Simulation summary

MACE-MPA-0 (machine-learned potential) predicts that NbW₂Mo (Pm) (under 4 GPa pressure) has an average volume per atom of 16.2 Å³/atom. r2SCAN+rVV10 gives Cd2AsI (P3m1) an average volume per atom of 33.0 Å³/atom. rev-vdW-DF2 predicts that VWSe2S2 (P3m1) has an average volume per atom of 18.7 Å³/atom. r2SCAN+rVV10 gives ZnSiN₂ (R3m) (biaxially strained by +3% in the (10-10) plane) an average volume per atom of 10.8 Å³/atom. DFT-PBEsol predicts that TaNbSb₂O₁₀ (Pm) has an average volume per atom of 13.7 Å³/atom. DFT-r2SCAN gives TaZrV₂Si₄ (Pmm2) an average volume per atom of 15.1 Å³/atom. DFT-PBEsol gives CdZn₃SO₃ (Pm) (biaxially strained by +0.75% in the (001) plane) an average volume per atom of 14.8 Å³/atom. DFT-r2SCAN gives TaNbC2 (P4/mmm) an average volume per atom of 11.3 Å³/atom. PET-MAD-S 1.6 (machine-learned potential) predicts that ZrHfSi₂ (P2₁/m) has an average volume per atom of 17.3 Å³/atom. PET-MAD-S 1.6 (machine-learned potential) gives PtNi₃Si₄ (Pmc2₁) (biaxially strained by -1.5% in the (001) plane) an average volume per atom of 12.6 Å³/atom. PBE+U predicts that AgFeVF6 (P42nm) has an average volume per atom of 14.1 Å³/atom. DFT-PBEsol gives FeCoPtNi (Pmmm) (+2% uniaxial strain along [010]) an average volume per atom of 12.0 Å³/atom. Experiment gives PdSb (P63/mmc) a volume of 20.10 Å³/atom (diffraction). DFT-PBEsol predicts that sudburyite (PdSb) (P6₃/mmc) (starting from the P63/mmc structure) has an average volume per atom of 20.2 Å³/atom. DFT-PBE predicts that PbAu2ZrSe4 (Imm2) has an average volume per atom of 27.4 Å³/atom. DFT-r2SCAN predicts that SnSi₅C₆ (C2) has an average volume per atom of 11.1 Å³/atom. rev-vdW-DF2 predicts that Si₅C₇ (Amm2) has an average volume per atom of 13.2 Å³/atom. DFT-PBE predicts that MnVN₂ (R-3m) has an average volume per atom of 8.7 Å³/atom. rev-vdW-DF2 gives W₂SSe₃ (P-6m2) an average volume per atom of 20.2 Å³/atom. r2SCAN+rVV10 gives LiLaVO₄ (P4/nmm) (magnetic ordering: ferromagnetic) (remark: doubtful: it relaxed to a cell whose proportions differ from the given one's by over 8%) an average volume per atom of 11.5 Å³/atom. Experimentally, unstrained VC (Fm-3m) has a volume of 9.14 Å³/atom (diffraction). DFT-PBEsol predicts that rock-salt VC (biaxially strained by -2% in the (001) plane) has an average volume per atom of 8.4 Å³/atom. Measurements on unstrained SiO2 (P3221) find a volume of 12.55 Å³/atom (diffraction). Vashishta (force field) gives low quartz (SiO₂) (-1% uniaxial strain parallel to [0001]) an average volume per atom of 12.5 Å³/atom. DFT-PBEsol predicts that YScIn2N4 (R-3m) (-4.5% uniaxial strain along [11-20]) has an average volume per atom of 12.3 Å³/atom. PET-OMat-S (machine-learned potential) predicts that CrCdSTe (P3m1) has an average volume per atom of 22.3 Å³/atom. Experimentally, Ti (P63/mmc) has a volume of 17.64 Å³/atom (diffraction). RPBE gives Ti (Fm-3m) an average volume per atom of 17.8 Å³/atom.